wurtzite GaN (P63mc), +1.5% biaxial strain in the (0001) plane, other dimensions held by vdW-DF2 -> lowest optical phonon frequency at Γ (imaginary shown as negative) 125.8 cm-1
NbWMo2 (P2/m), (001) biaxial strain, ε = -2% by WC -> density of states within about 0.2 eV of the Fermi energy 0.478 states/eV per atom, average Fermi velocity 7.260 10⁵ m/s
Zn3InScO6 (R3m) by DFT-PBEsol -> atomic volume 12 Å³ per atom
NbZrV2Si4 (Pmm2) by DFT-r2SCAN -> atomic volume 15 Å³ per atom
InGaBi2 (P4/mmm), (001) biaxial strain, ε = +1.5% by DFT-PBE -> atomic volume 29 Å³ per atom
Zr3Ge3N8 (R3) by HSE06@PBE -> computed band-gap energy 3.4 eV
HfCl3 (P-31m) by DFT (LDA) -> D(E_F) 0.729 states/eV per atom
GaAl5N6 (R32) by RPBE -> computed min. direct gap 2.867 eV
WMo3S3Se5 (P3m1) by PBE+D3(BJ) (remark: doubtful: the gap is so narrow that the bands may be inverted) -> directionally averaged hole effective mass (harmonic mean) 1.143 mₑ
ScBiO3 (Cc) by DFT-r2SCAN (remark: doubtful) -> atomic volume 14 Å³ per atom; vs measured: ScBiO3 (C2): volume = 13.73 Å³/atom (diffraction)
NdNiPdAl3 (P63/mmc), under biaxial strain of -1.5% in the (0001) plane, other dimensions fixed by DFT-PBEsol -> maximum local spin moment 2.992 Bohr magnetons, average in-plane stress (tensile positive) -3.976 GPa
PbHgSeTe (P4/mmm) by DFT-PBEsol -> atomic volume 28 Å³ per atom
Sn2Si3Ge5 (I-4m2), uniaxial ε_[110] = -2.4%, ε_⊥ = 0 by DFT-PBEsol -> avg. NN distance r_NN 2.442 angstrom, shortest bond length from Sn to its first coordination sphere 2.578 angstrom, longest center-to-vertex distance in the Sn coordination polyhedron 2.578 angstrom
Ba2SrTi3O9 (Pmm2), under +1.5% shear between [100] and [001] by rigid-ion Morse (force field) (remark: doubtful) -> strain-induced change in total energy 1.145 meV per atom, shear component of the stress tensor 1.948 GPa
InGaS3 (P63/mmc) by DFT-PBE -> compression modulus 71 GPa
ZrTiO4 (Pc) by SCAN (remark: doubtful) -> directionally averaged hole effective mass (harmonic mean) 2.815 mₑ
HfMoO5 (C2/m), Cm atomic arrangement with 86% mixed pairs by WC (remark: doubtful) -> conduction-band effective mass 0.80 mₑ
Sc4AlGaN6 (C2/m) by PBEsol0 -> computed band-gap energy 2.4 eV
HfZrO4 (P21/m), uniaxially strained by +0.5% along [100] by PET-OMat-S (machine-learned potential) -> strain-induced change in total energy 0.224 meV per atom, applied uniaxial stress (σ > 0 for tension) 1.256 GPa
Pb2ZrTiO6 (Pmm2), +1% biaxial strain in the (001) plane by DFT-r2SCAN (remark: doubtful) -> directionally averaged hole effective mass (harmonic mean) 0.574 mₑ
MgZnSe2 (P63mc), (0001) biaxial strain, ε = +3.6% by DFT-PBE -> atomic volume 26 Å³ per atom
delafossite CuRhO2 (R-3m) by DFT-PBE -> atomic volume 12 Å³ per atom; vs measured: volume = 11.71 Å³/atom (diffraction)
ZnSbPO (P4/nmm), at 3 GPa by DFT-r2SCAN -> atomic volume 16 Å³ per atom
LaLuAl2O6 (R3), (0001) biaxial strain, ε = +1% by LAK -> directionally averaged hole effective mass (harmonic mean) 1.032 mₑ
Al3ScN4 (P-43m) by B3LYP -> computed band-gap energy 5.0 eV
Ge4SSe2Te (Pm), uniaxial ε_[010] = -3%, ε_⊥ = 0 by rev-vdW-DF2 -> avg. NN distance r_NN 2.548 angstrom, shortest bond length from Se to its first coordination sphere 2.579 angstrom, longest center-to-vertex distance in the Se coordination polyhedron 2.613 angstrom
W2SSe3 (P3m1) by GFN1-xTB (tight binding) -> atomic volume 18 Å³ per atom
Ge2SSe, sheet, +1.2% biaxial strain in its plane by DFT (LDA) (remark: doubtful) -> conduction band minimum below the vacuum level 3.6 eV
PdHf2 (Fm-3m) by DFT-PBEsol -> density of states within about 0.2 eV of the Fermi energy 1.410 states/eV per atom, average Fermi velocity 3.079 10⁵ m/s
chalcopyrite ZnSiAs2, at the lattice parameters of ZnGeAs2 by DFT-PBEsol -> compression modulus 60 GPa
H2FeO2, atomically thin sheet, in-plane ε_xx = ε_yy = -0.5% by DFT-PBEsol (remark: without LO-TO splitting) -> highest optical phonon frequency at Γ 3658 cm-1
Ca2AuN (Fm-3m) by AM05 (remark: doubtful: the gap is so narrow that the bands may be inverted) -> conduction-band effective mass 0.15 mₑ